Simulation summary

Crystal, Space group, Case, experimental value, Functional, Remark, V/N [A^3/atom]
Al1 Ge1 La1 O6 Ti1, No. 216, -, -, DFT (PBEsol), -, 11.0
Cs3Rb, Fm-3m, +2% biaxial strain in the (111) plane, -, DFT (PBEsol), -, 105.0
orthorhombic GeSe, -, -, volume 22.91 Å³/atom (diffraction), rVV10, -, 24.9
Al2 As1 O8 P1, No. 82, -, -, DFT (PBEsol), -, 16.1
In3Te2S, I4/mmm, at 3 GPa, -, DFT (PBEsol), -, 25.6
Cd1 Pb4 Se1 Te4, No. 160, -, -, PET-OMat-S (machine-learned potential), -, 32.9
Co1 Ge6 Ni2, No. 139, +0.5% biaxial strain in the (001) plane, -, DFT (PBEsol), -, 15.6
Pb1 Se2 Sr1, No. 166, -, -, DFT (PBEsol), -, 29.4
cubic SrTiO3, No. 221, +2.4% biaxial strain in the (110) plane, unstrained SrTiO3 (Pm-3m): volume 11.85 Å³/atom (diffraction), PET-OMAD-S (machine-learned potential), -, 12.2
Ni2In-type Co2Ge, -, -, -, PET-MAD-S 1.6 (machine-learned potential), -, 11.1
Al1 Ga1 N2, No. 31, -, -, DFT (PBE), -, 11.2
Hf1 Nb1 Si4 Ti2, No. 47, -, -, DFT (PBEsol), -, 15.2
Ba2 Fe1 O6 Ta1, No. 123, -, -, PET-OMat-S (machine-learned potential), not the ground state, 13.9
Mg2 O3 Zn1, No. 187, +1% biaxial strain in the (0001) plane, -, rigid-ion Morse (force field), -, 11.3
Pb2Sn2S3Se, Pm, -, -, DFT (PBEsol), -, 25.3
O1 Se2 Y2, No. 62, -, -, MACE-MPA-0+D3(BJ) (machine-learned potential), -, 21.4